First-principles data

orthorhombic Fe3AuNi8 (space group Pmmm, No. 47) by SevenNet-l3i5 (machine-learned potential) -> bulk modulus B 191 GPa
sederholmite (nickel(II) selenide) by DFT (PBEsol) -> mean density of states in a window of roughly ±0.2 eV centred on EF 0.636 states/eV per atom, mean magnitude of the group velocity on the Fermi surface 4.205 10⁵ m/s
orthorhombic Hf2ZrNbO8 (space group Amm2, No. 38), +0.75% uniaxial strain along [100] by PET-OMat-S (machine-learned potential) -> E_strained − E_unstrained 0.406 meV per atom, uniaxial stress (tension positive) 1.599 GPa
ferroelectric LiTaO3 (space group R3c) by DFT (PBEsol) -> bulk modulus B 128 GPa; vs observed: bulk modulus = 126.36 GPa (trigonal, 298 K, Hill average of measured adiabatic single-crystal elastic constants)
orthorhombic Ba2SrTi3O9 (space group Cmmm, No. 65) by r2SCAN meta-GGA -> longest center-to-vertex distance in the O coordination polyhedron 2.006 angstrom
cubic Fe2Ni (space group Fd-3m, No. 227) by MACE-MPA-0 (machine-learned potential) -> formation enthalpy 0.19 eV/atom
orthorhombic KRbFBr (space group Pmmm, No. 47) by PBE+D3 -> calculated band gap Eg 4.59 eV
orthorhombic ordered PbZr0.5Ti0.5O3 (space group Pmm2, No. 25), -1% biaxial strain in the (100) plane by r2SCAN meta-GGA -> calculated Eg^dir 2.674 eV
hexagonal lutetium monotelluride (space group P63/mmc, No. 194) by DFT (PBE) -> atomic volume 27.7 Å^3/atom; vs observed: LuTe (Fm-3m): volume = 26.48 Å³/atom (diffraction)
BiSbTe3, free-standing 2D crystal, +0.8% biaxial strain in its plane by DFT (PBEsol) -> IP 5.15 eV
cubic Ba2ScSbS6 (space group Fm-3m, No. 225) by DFT (PBEsol) -> calculated band gap Eg 0.00 eV
rhombohedral Ru4Co (space group R-3m, No. 166) by PET-OMat-S (machine-learned potential) -> single-crystal elastic constant C44 130.9 GPa
tetragonal Mg14CuCoO16 (space group P4/mmm, No. 123) by DFT (PBEsol) -> maximum spin magnetic moment on a single atom 2.316 μ_B
cubic germanium(II) sulfide (space group Fm-3m, No. 225) by rSCAN -> atomic volume 19.5 Å^3/atom; vs observed: GeS (Pnma): volume = 20.48 Å³/atom (diffraction)
half-Heusler LuPdBi by DFT (PBE) -> calculated band gap Eg 0.00 eV
monoclinic ordered Sn0.25Ge0.25Si0.5O2 (space group C2, No. 5) by PW91 -> formation enthalpy -1.97 eV/atom
CdS (space group P63mc) by revTPSS -> electron effective mass 0.13 m₀; vs observed: CdS (phase not stated): electron mass = 0.2 m_e (isotropic)
monoclinic ordered Ba0.5Ca0.5SnO3 (space group Pm, No. 6) by DFT (PBEsol) -> atomic volume 13.6 Å^3/atom
Li2AgIn (space group Fm-3m) by DFT-LDA -> single-crystal elastic constant C44 53.59 GPa, VRH Poisson's ratio 0.283
cubic Ba2ZrMnO6 (space group Fm-3m, No. 225) by PBE+U -> maximum spin magnetic moment on a single atom 3.090 μ_B
orthorhombic Mn3Co3Al2N2 (space group Pmmm, No. 47) by DFT (PBE) -> mean density of states in a window of roughly ±0.2 eV centred on EF 0.778 states/eV per atom, spin polarization around the Fermi energy -2.56 %, maximum spin magnetic moment on a single atom 0.927 μ_B
rhombohedral Zr4CN3 (space group R-3m, No. 166), -2.4% biaxial strain in the (0001) plane by DFT (PBEsol) -> calculated band gap Eg 0.00 eV
tetragonal copper cadmium germanium selenide (space group I-42m, No. 121) by DFT-LDA -> lowest q = 0 optical phonon frequency ν_opt (minus sign if imaginary) 37.67 1/cm
monoclinic TaNb2N3 (space group C2/m, No. 12), at 2.5 GPa by DFT (PBEsol) -> mean density of states in a window of roughly ±0.4 eV centred on EF 0.408 states/eV per atom